| compound | space group | system | theory | remark | result | measured |
|---|---|---|---|---|---|---|
| WMoTeSeS2 | P3m1 | at 300 K | r²SCAN+rVV10 | metallic, and in good metals electrons carry most of the heat; the lattice part leaves out scattering by electrons, so may be too high | phononic part of the thermal conductivity for heat flow along the crystallographic a axis 64 W/mK; lattice thermal conductivity along [010] 64 W/mK; lattice thermal conductivity along the c axis 0.74 W/mK | - |
| MgSiSr | Pnma, No. 62 | - | r2SCAN | - | percent expansion of the a axis for 1% volume expansion 0.28; percentage b-axis strain at 1% volumetric strain 0.19; Δc/c (%) per 1% ΔV/V 0.52 | - |
| BaF5La | C2/c, No. 15 | - | r2SCAN | has imaginary modes | lowest phonon frequency ω_min (imaginary shown as negative) -17 1/cm; phonon cutoff frequency 454 1/cm; maximum ωLO(Γ) 454 1/cm | - |
| Cd2HgSeTe2 | Cmc2_1, No. 36 | - | HSE06 with spin–orbit coupling | - | intrinsic electron or hole concentration at 600 K 4.5e+15 per cm³; intrinsic electron or hole concentration at 900 K 1.2e+17 per cm³ | - |
| Cl4Cs2Pt | P4/mmm, No. 123 | at T = 300 K | r²SCAN+rVV10 | - | third-order force as a percentage of the second-order force for classical thermal displacements 25; four-phonon percentage of the total scattering rate of heat-carrying phonons 15; percentage contribution of tunneling to thermal conductivity 11 | - |
| chalcopyrite Sb2SiZn | - | at T = 600 K | r²SCAN+rVV10 | - | phononic part of the thermal conductivity for heat flow along the crystallographic a axis 9.4 W/mK; lattice thermal conductivity along [010] 9.4 W/mK; lattice thermal conductivity along the c axis 8.9 W/mK | - |
| LiMgO4V | Cmcm, No. 63 | - | r2SCAN | - | volume 10.7 Å^3/atom | volume = 10.80 Å³/atom (293 K, diffraction) |
| O4WZn | C2/c, No. 15 | holes | HSE06 with spin–orbit coupling | - | peak thermoelectric power factor per relaxation time at 300 K 12 ×10¹⁰ W/(m K² s); peak thermoelectric power factor per relaxation time at 600 K 26 ×10¹⁰ W/(m K² s); peak thermoelectric power factor per relaxation time at 900 K 37 ×10¹⁰ W/(m K² s) | - |
| natrolite (Na2Al2Si3O10·2H2O) | - | - | r2SCAN | - | position of the strongest Raman peak 3467 1/cm; area percentage of the strongest Raman peak 15; absolute Raman efficiency of the dominant peak 14 ×10⁻⁹ per cm per sr; Raman efficiency (total) 90 ×10⁻⁹ per cm per sr; average electronic contribution to the dielectric constant 2.20 | - |
| PbThI6 | P-31c | - | r²SCAN+rVV10 | - | u_rms of Pb along c at 298 K 0.167 Å; u_rms,⊥c(Pb, 298 K) 0.166 Å; u_rms of Th along c at 298 K 0.135 Å; u_rms,⊥c(Th, 298 K) 0.138 Å; u_rms of I along c at 298 K 0.196 Å; u_rms,⊥c(I, 298 K) 0.179 Å | - |
| mullite-type Bi2Fe4O9 | - | - | r²SCAN+U | - | convex hull distance ΔE_hull 0.0 meV/atom; crystallographic density Dx 6.35 g/cm³; ΔEf with SOC -1.536 eV per atom | density = 6530 kg/m³ |
| GeMgNiO4 | Imma, No. 74 | at T = 600 K | r²SCAN+U | - | median mean free path Λ of thermal energy carriers 55 nm; v_median of heat-carrying phonons 4.2 km s⁻¹; median phonon scattering time for heat-carrying modes 12 ps | - |